{"formula": "blue gold (AuIn2)", "xc": "revTPSS", "volume [A^3/atom]": 23.1, "measured": "volume = 22.91 Å³/atom (diffraction)"}
{"formula": "Bi2Mo3O12", "sg": "P21/c, no. 14", "xc": "r²SCAN", "volume [A^3/atom]": 14.1, "measured": "volume = 14.13 Å³/atom (296 K, diffraction)"}
{"formula": "rutile-type NiF2", "xc": "HSE06+D3", "remark": "D3 may have made this false", "isotropic shear modulus [GPa]": 45.0, "E_iso [GPa]": 120, "ν (polycrystalline)": 0.339, "second-order elastic constant C11 [GPa]": 147, "second-order elastic constant C12 [GPa]": 116, "second-order elastic constant C13 [GPa]": 94.4, "measured": "shear modulus = 45.9 GPa (rutile, 300 K, Hill average from single-crystal elastic constants, ultrasonic pulse), Poisson's ratio = 0.331 (rutile, 300 K, Hill average from single-crystal elastic constants, ultrasonic pulse), C11 = 145 GPa (300 K, ultrasonic pulse superposition), C12 = 110.4 GPa (300 K, ultrasonic pulse superposition), C13 = 90.9 GPa (300 K, ultrasonic pulse superposition)"}
{"formula": "orthorhombic EuF3", "xc": "r2SCANh", "μ_spin(Eu) [μB]": 5.90}
{"formula": "hcp Re", "sg": "P63/mmc, no. 194", "xc": "vdW-DF-cx", "bulk modulus K [GPa]": 390, "measured": "bulk modulus = 372 GPa (298 K, isothermal)"}
{"formula": "Lu5Si3", "sg": "P63/mcm, no. 193", "xc": "PBEsol", "cell length a [Å]": 8.124, "unit-cell edge length c [Å]": 6.048, "measured": "a = 8.21 Å"}
{"formula": "CsTbCdSe3", "sg": "Cmcm, no. 63", "xc": "HSEsol", "remark": "4f levels left out", "calculated band-gap energy [eV]": 3.02, "measured": "band gap = 2.67 eV (single crystal, (010) face)"}
{"formula": "Ca3Fe2Si3O12", "sg": "Ia-3d", "xc": "r2SCAN0", "second-order elastic constant C33 [GPa]": 306, "second-order elastic constant C44 [GPa]": 88.3, "second-order elastic constant C66 [GPa]": 88.3, "measured": "C44 = 85 GPa (andradite, garnet, single crystal, 298 K, 96 mol% andradite)"}
{"formula": "CsHoZnTe3", "sg": "Cmcm, no. 63", "xc": "revPBE+D3", "E_f [eV atom⁻¹]": -1.04}
{"formula": "RbPb2Cl5", "sg": "P21/c, no. 14", "xc": "LDA", "cell length a [Å]": 8.785, "cell length b [Å]": 7.741, "unit-cell edge length c [Å]": 12.203, "β [degrees]": 90.14}
{"formula": "LaB6", "sg": "Pm-3m, no. 221", "xc": "r2SCAN+rVV10", "cohesive energy per atom [eV atom⁻¹]": 6.64, "measured": "cohesive energy = 6.249 eV per atom (atomisation enthalpy at 298 K, laser-induced fluorescence)"}
{"formula": "Ca12Al14O33", "sg": "I-4", "xc": "r²SCAN", "highest Γ phonon frequency (with NAC) [cm-1]": 935}
{"formula": "orthorhombic TmFeO3", "xc": "PBE+U", "cell length a [Å]": 5.604, "cell length b [Å]": 7.670, "unit-cell edge length c [Å]": 5.256, "measured": "a = 5.576, b = 7.584, c = 5.251 Å (diffraction, on the paper's own axes)"}
{"formula": "K2FeGe3Se8", "sg": "P21", "xc": "PBE", "E_f [eV atom⁻¹]": -0.54}
{"formula": "AlCl3", "sg": "C2/m, no. 12", "xc": "r2SCAN0", "E_f [eV atom⁻¹]": -1.82, "measured": "formation enthalpy = -705.5 kJ/mol (298 K, Kubaschewski thermochemical tables)"}
{"formula": "bcc Na", "xc": "optB86b-vdW", "volume [A^3/atom]": 36.6, "measured": "volume = 39.49 Å³/atom (293 K, diffraction)"}
{"formula": "tetragonal BiOBr", "sg": "P4/nmm, no. 129", "xc": "revPBE", "remark": "it relaxed far from the starting structure", "highest Γ phonon frequency (with NAC) [cm-1]": 485}
{"formula": "CsCl-type LaAg", "sg": "Pm-3m", "xc": "PET-OMat (a learned potential that was trained on PBE), at its own relaxed structure and not DFT's", "volume [A^3/atom]": 28.2, "measured": "volume = 26.58 Å³/atom (diffraction)"}
{"formula": "HoCoO3", "sg": "Pnma, no. 62", "xc": "r2SCANh", "cell length a [Å]": 5.379, "cell length b [Å]": 7.307, "unit-cell edge length c [Å]": 5.088, "measured": "a = 5.416, b = 7.375, c = 5.144 Å (diffraction, on the paper's own axes)"}
{"formula": "cubic Laves phase LuAl2", "sg": "Fd-3m", "xc": "RPBE", "cell length a [Å]": 7.813, "measured": "a = 7.743 Å (X-ray diffraction)"}
{"formula": "Rh2Si", "sg": "Pnma, no. 62", "xc": "SCAN", "μ_spin(Rh) [μB]": 0.00}
{"formula": "forsterite (Mg2SiO4)", "sg": "Pnma, no. 62", "xc": "vdW-DF3-opt2", "cell length a [Å]": 10.217, "cell length b [Å]": 5.995, "unit-cell edge length c [Å]": 4.776, "measured": "a = 10.208, b = 5.985, c = 4.753 Å (295 K, diffraction, on the paper's own axes)"}
{"formula": "cubic KMnF3", "xc": "PBE", "cell length a [Å]": 4.252, "measured": "a = 4.19 Å (perovskite, cubic or pseudocubic perovskite cell)"}
{"formula": "hematite (Fe2O3)", "xc": "r2SCAN+U", "volume [A^3/atom]": 10.1, "measured": "volume = 10.09 Å³/atom (diffraction)"}
{"formula": "LiH", "sg": "Fm-3m, no. 225", "xc": "B3LYP", "E_f [eV atom⁻¹]": -0.53, "measured": "formation enthalpy = -90.54 kJ/mol (298.15 K)"}
{"formula": "alpha-ZrSi", "sg": "Pnma, no. 62", "xc": "HSE06+D3", "volume [A^3/atom]": 16.7, "measured": "volume = 17.41 Å³/atom (diffraction)"}
{"formula": "CsMnBr3", "sg": "P63/mmc, no. 194", "xc": "PBE", "isotropic shear modulus [GPa]": 4.74, "E_iso [GPa]": 12.5, "ν (polycrystalline)": 0.317, "second-order elastic constant C11 [GPa]": 19.4, "second-order elastic constant C12 [GPa]": 7.0, "second-order elastic constant C13 [GPa]": 4.4}
{"formula": "Ag5IO6", "sg": "R-3c", "xc": "r2SCAN+D4", "calculated lowest direct bandgap [eV]": 0.38, "measured": "band gap = 1.4 eV (optical)"}
{"formula": "Mg3Al2Si3O12", "sg": "Ia-3d, no. 230", "xc": "B3LYP", "remark": "without LO-TO splitting", "highest optical phonon frequency at Γ [cm-1]": 1058}
{"formula": "spinel FeCr2S4", "sg": "Fd-3m", "xc": "BLYP", "compressional wave velocity v_p [km/s]": 5.90, "transverse speed of sound [km/s]": 3.32, "T_D [K]": 416, "measured": "Debye temperature = 250 K (cubic spinel, Moessbauer Debye temperature, Moessbauer spectroscopy)"}
{"formula": "hexagonal MgB2", "xc": "r2SCAN+D3", "cell length a [Å]": 3.055, "unit-cell edge length c [Å]": 3.488, "measured": "a = 3.083, c = 3.521 Å (AlB2 type)"}
{"formula": "NaCl-type CsF", "xc": "r2SCANh", "second-order elastic constant C33 [GPa]": 51.7, "second-order elastic constant C44 [GPa]": 7.3, "second-order elastic constant C66 [GPa]": 7.3, "measured": "C44 = 7.03 GPa (NaCl structure)"}